Formula & Space group & observed & Functional & Result \\
\hline
gamma′-Co4N & - & Co4N (Pm-3m): ordered moment 1.75 μB (film, for Co, 17 K, polarised neutron reflectivity at 0.5 T) & PBEsol & density of states N(E) averaged over approximately EF ± 0.4 eV 1.204 states/eV per atom; spin polarization near the Fermi level -70.62 %; max. atomic spin moment ms 1.929 Bohr magnetons \\
NbCo4Al5 & P4/mmm & - & HSE06 & density of states N(E) averaged over approximately EF ± 0.2 eV 0.282 states/eV per atom \\